DFT results

Q: What does MACE-MPA-0 (machine-learned potential) give for rhombohedral Mg2Pb3S5 [R-3m] (+2% uniaxial deformation along [1-100], cell otherwise fixed) (remark: without LO-TO splitting)?
A: The highest optical phonon frequency at Γ is 322 cm^-1.

Task: estimate the PET-OMat-S+D3(BJ) (machine-learned potential) result for monoclinic Sn2PtS4Se2 [C2/m] (remark: without LO-TO splitting).
Answer: highest optical phonon frequency at Γ 328 cm^-1

Q: What does PBEsol give for Cu2ZnSnS4 [I-4] (+3.6% biaxial strain in the (001) plane) (remark: without LO-TO splitting)?
A: The highest optical phonon frequency at Γ is 322 cm^-1.
When unstrained Cu2ZnSnS4 (I-4) is measured, the highest zone-centre phonon is 352 cm⁻¹ (single crystal, polarised Raman scattering).

Task: estimate the r²SCAN result for rhombohedral MnCo3 [R-3m] (lattice parameters set to RuCo3 values) (remark: without LO-TO splitting).
Answer: highest optical phonon frequency at Γ 274 cm^-1

Q: What does HSE06 give for MoNi3 [Pmmm] (remark: without LO-TO splitting)?
A: The highest optical phonon frequency at Γ is 286 cm^-1.

Q: What does PBEsol give for Fe2NiSi [F-43m] (remark: without LO-TO splitting)?
A: The highest optical phonon frequency at Γ is 324 cm^-1.

Task: estimate the MACE-MPA-0 (machine-learned potential) result for TiZrSb [I4mm] (remark: without LO-TO splitting).
Answer: highest optical phonon frequency at Γ 190 cm^-1

Q: What does SevenNet-0+D3(BJ) (machine-learned potential) give for monoclinic C4S6 [P21/c] (remark: without LO-TO splitting)?
A: The highest optical phonon frequency at Γ is 1526 cm^-1.

Q: What does HSE06 give for ScZr3C [Pm-3m] (remark: without LO-TO splitting)?
A: The highest optical phonon frequency at Γ is 515 cm^-1.

Task: estimate the HSE06 result for cubic NaCdIrH6 [F-43m] (remark: without LO-TO splitting).
Answer: highest optical phonon frequency at Γ 2146 cm^-1

Task: estimate the MACE-MPA-0 (machine-learned potential) result for monoclinic Ni4CuAgAl6 [C2/m] (lattice parameters set to Ti4CuAgAl6 values) (remark: without LO-TO splitting).
Answer: highest optical phonon frequency at Γ 251 cm^-1

Task: estimate the PBEsol result for monoclinic Na5BiF8 [C2/m] (lattice parameters set to Ag5BiF8 values) (remark: without LO-TO splitting).
Answer: highest optical phonon frequency at Γ 420 cm^-1

Q: What does PBEsol give for AuSiAs [R3m] (+3% uniaxial strain along [11-20], other dimensions held) (remark: without LO-TO splitting)?
A: The highest optical phonon frequency at Γ is 474 cm^-1.

Q: What does PBEsol give for triclinic Pt2IBr3 [P1] (biaxially strained by -1% in the (001) plane) (remark: without LO-TO splitting)?
A: The highest optical phonon frequency at Γ is 243 cm^-1.

Task: estimate the HSE06 result for LuCuCd [P63/mmc] (remark: without LO-TO splitting).
Answer: highest optical phonon frequency at Γ 170 cm^-1

Q: What does HSE12s give for tetragonal Li4HfS4 [I-42m] (remark: without LO-TO splitting)?
A: The highest optical phonon frequency at Γ is 451 cm^-1.

Task: estimate the r²SCAN result for cubic TiTaNb2 [F-43m] (remark: without LO-TO splitting).
Answer: highest optical phonon frequency at Γ 207 cm^-1

Task: estimate the PET-OMat-S (machine-learned potential) result for tetragonal MgSc2Cd [P4/mmm] (lattice parameters set to MgSc2In values) (remark: without LO-TO splitting).
Answer: highest optical phonon frequency at Γ 260 cm^-1

Task: estimate the r²SCAN result for monoclinic LaLuNb2O8 [Cm] (biaxially strained by -2% in the (001) plane) (remark: without LO-TO splitting).
Answer: highest optical phonon frequency at Γ 861 cm^-1

Q: What does rVV10 give for trigonal TiSnPtS6 [P3m1] (lattice parameters set to TiSnPtSe6 values) (remark: without LO-TO splitting)?
A: The highest optical phonon frequency at Γ is 314 cm^-1.

Task: estimate the PBEsol result for 2H-carborundum ([11-20]–[1-100] shear strain: +6.75%) (remark: without LO-TO splitting).
Answer: highest optical phonon frequency at Γ 828 cm^-1
Experiment gives unstrained SiC (3-layer polytype, F-43m) a highest zone-centre phonon of 795 cm⁻¹ (Raman).

Q: What does PBEsol give for Cd3SeC3 [P-6m2] (remark: without LO-TO splitting)?
A: The highest optical phonon frequency at Γ is 1421 cm^-1.

Task: estimate the SevenNet-0 (machine-learned potential) result for tetragonal CaZnCuGe2 [I-4m2] (remark: without LO-TO splitting).
Answer: highest optical phonon frequency at Γ 183 cm^-1

Q: What does r²SCAN+D3(BJ) give for In2Te5 [C2/m] (+2.25% uniaxial strain along [010], other dimensions held) (remark: without LO-TO splitting)?
A: The highest optical phonon frequency at Γ is 200 cm^-1.

Q: What does PBEsol give for trigonal VInSbF6 [P3] (remark: without LO-TO splitting)?
A: The highest optical phonon frequency at Γ is 417 cm^-1.

Q: What does r²SCAN give for Ti3In [Pm-3n] (remark: without LO-TO splitting)?
A: The highest optical phonon frequency at Γ is 327 cm^-1.

Q: What does HSE06+D3 give for HfS3 [P21/m] (+4.5% uniaxial strain along [010]) (remark: without LO-TO splitting)?
A: The highest optical phonon frequency at Γ is 556 cm^-1.
In the lab, unstrained HfS3 (P21/m) shows a highest zone-centre phonon of 527 cm⁻¹ (298 K, Ag mode, Raman).

Task: estimate the PBEsol result for rhombohedral Hf2InS [R3m] (remark: without LO-TO splitting).
Answer: highest optical phonon frequency at Γ 380 cm^-1

Q: What does rVV10 give for orthorhombic HgSbS3 [Cmc21] (lattice parameters set to InSbS3 values) (remark: doubtful: differences from other cells or methods may come from unequal k-meshes, smearings or other settings; without LO-TO splitting)?
A: The highest optical phonon frequency at Γ is 303 cm^-1.

Q: What does PBEsol give for rhombohedral Pb2GeSn [R-3m] (remark: without LO-TO splitting)?
A: The highest optical phonon frequency at Γ is 225 cm^-1.

Q: What does HSE06 give for tetragonal Ta2NbRh [P4/mmm] (remark: without LO-TO splitting)?
A: The highest optical phonon frequency at Γ is 249 cm^-1.

Task: estimate the PET-OMat-S (machine-learned potential) result for MnAgGa [P63/mmc] (on the lattice of MnCuGa) (remark: without LO-TO splitting).
Answer: highest optical phonon frequency at Γ 294 cm^-1